Calculated properties

DFT (PBEsol) predicts that the (10-10) face of manganese niobium carbide (MnNbC2) (P63/mmc) (12.2 Å thick) (remark: doubtful) has a calculated bandgap energy of 0.00 eV.
TPSS gives Hf2NbCN2 (P3m1) a density of states within about 0.4 eV of the Fermi energy of 0.291 states/eV per atom.
RPBE predicts that the (100) surface of TiNbO4 (I-4m2) (5.9 Å film) has a WF of 3.44 eV.
DFT (r2SCAN) gives Rb4B4Se9S3 (P1) a mean atomic volume of 26.8 Å³ per atom.
DFT (LDA) gives WMo3O12 (Amm2) a mean atomic volume of 11.8 Å³ per atom.
DFT (r2SCAN) gives Se substituting for Br in Cs2ClBr (R-3m) (1 in 7) (remark: doubtful: it includes the strain energy of another functional's geometry) an energy of substitution of 3.17 eV.
DFT (LDA) predicts that a substitutional Cl impurity at the S site in orthorhombic PdS2 (sublattice concentration 1/16) (remark: doubtful: it includes the strain energy of another functional's geometry) has an energy of substitution of 0.35 eV.
DFT (PBEsol) gives ε-Lu2S3 (0001) (12.0 Å thick) a surface energy σ of 0.29 J m-2.
DFT (PBEsol) gives a neutral Te vacancy (3-fold site) in CsGdCdTe3 (Cmcm) (36-atom cell) a mean outward displacement of first-shell atoms from the defect site of -0.158 Å and a largest displacement of a host atom of 0.782 Å.
DFT (r2SCAN) predicts that CoNiGeSi (100) (P21) (4.6 Å thick) has a WF of 4.74 eV.
DFT (PBE) gives Ga substituting for Cr in a sheet of GeCrTe3 (1 in 6) a calculated largest Eg near the Fermi energy of 0.274 eV and a calculated HOMO-LUMO energy gap ΔEHL of 0.274 eV.
DFT (PBEsol) gives a substitutional Ge impurity at the Bi site in indium cobalt bismuth sulfide (InCo3BiS2) (R-3m) (sublattice concentration 1/4) a density of states within about 0.4 eV of the Fermi energy of 0.573 states/eV per atom, a spin polarisation of the electronic states near the Fermi level of 3.36 %, a net spin magnetization integrated over the cell of 2.149 μB and a maximum site-projected spin moment of 0.219 μB.
HSE06@PBE predicts that SnGeSeTe (P21/m) has a calculated lowest direct bandgap of 0.877 eV.
SevenNet-l3i5 (machine-learned potential) predicts that Mg2SO (P4/mmm) has a formation energy referenced to the Fm-3m phases of MgO and MgS of 337.8 meV/atom.
DFT (r2SCAN) predicts that a two-dimensional (2D) nanosheet of Bi4Sb2Te3S6 has a hole effective mass mh* harmonically averaged over directions of 0.950 m₀.
DFT (PBEsol) gives a neutral N interstitial in MnSe (R-3m) (28-atom cell) (remark: doubtful: the moment doesn't fit the electron count, so bands are partly filled on this k-mesh) a calculated largest Eg near the Fermi energy of 0.217 eV and a calculated HOMO-LUMO energy gap ΔEHL of 0.000 eV. Measurements on undoped MnSe (NaCl type, Fm-3m) find a band gap of 2.5 eV.
DFT (PBE) gives the (10-10) surface of Hf2ZrC3 (P-3m1) (5.7 Å film) a mean nearest-neighbor separation of 2.137 Å, a film thickness measured between the outermost atomic centers of 4.338 Å and a shortest interatomic contact of 2.129 Å.
DFT (LDA) predicts that intermetallic PtSn4 (001) (Ccce) (13.1 Å thick) has a calculated bandgap energy of 0.00 eV. Experiment gives bulk PtSn4 (orthorhombic PtSn4 type, Ccce) a band gap of 0 eV (metallic, no gap).
DFT (PBEsol) predicts that intermetallic CoFe (010) (Cmmm) (8.0 Å thick) has a surface energy σ of 2.65 J m-2.
DFT (r2SCAN) predicts that intermetallic FeCo2Ni3 (110) (P4mm) (5.2 Å thick) (remark: doubtful: it includes the strain energy of another functional's geometry) has a surface energy σ of 2.49 J m-2.
PET-OMat-S (machine-learned potential) gives the (10-11) surface of SrZn2Sb2 (P-3m1) (10.4 Å film) a surface energy σ of 0.45 J m-2.
DFT (PBEsol) predicts that a film with its surfaces parallel to the (110) planes of PdAsSe (film thickness ~9 Å) has a cell length a of 6.078 Å, a b-axis length of 8.595 Å, a mean nearest-neighbor separation of 2.422 Å and an out-of-plane distance between the outermost atoms of 8.429 Å.
PW91 predicts that Ni3CuAuAg3Sn4 (P2/m) (remark: doubtful: it includes the strain energy of another functional's geometry) has a formation energy referenced to the P2/m phases of Ni3Au2Ag3Sn4 and Ni3Cu2Ag3Sn4 of 12.03 meV/atom.
PBE+D3(BJ) predicts that a sheet of Sn5ZnO6 (Pm) (1 layer) has an E_f of -1.19 eV/atom.